Simulation summary

Mg2HgCdS4 (I-42m) by a hybrid's calculation of manganese's light (HSE06 ΔSCF on r²SCAN+U's structure, scaled to measurement) => Mn²⁺ photoluminescence (PL) energy 2.127 eV
Mg2ZnTe3 (Cc) by r2SCAN => ρ 4.30 g/cc, energy above the convex hull of competing phases 13 meV/atom, cohesive energy 2.83 eV per atom